ZnSb2O4 (P42/mbc): calculated and measured properties

Lattice constant c
- expt.: 5.932 Å (PbPb2O4 type)
- calculated, r2SCAN meta-GGA: 5.958 Å
- calculated, DFT (PBEsol): 6 Å
- calculated, DFT (PBE): 6.078 Å

Volume
- expt.: 15.28 Å³/atom (diffraction)
- calculated, r²SCAN+D4: 15.29 Å³/atom
- calculated, HSE06 hybrid DFT: 15.79 Å³/atom
- calculated, r2SCAN meta-GGA: 15.56 Å³/atom
- calculated, r²SCAN+rVV10: 15.2 Å³/atom
- calculated, HSEsol: 15.04 Å³/atom

Lattice constant a
- expt.: 8.527 Å (schafarzikite type)
- expt.: 8.491 Å (Pb3O4 type)
- calculated, r2SCAN meta-GGA: 8.537 Å
- calculated, DFT (PBE): 8.692 Å
- calculated, DFT (PBEsol): 8.429 Å

Highest zone-center phonon (calculated without LO-TO splitting)
- expt.: 676 cm⁻¹ (micro-Raman)
- calculated, HSEsol: 770 cm⁻¹
- calculated, r2SCAN meta-GGA: 740 cm⁻¹
- calculated, HSE06 hybrid DFT: 756 cm⁻¹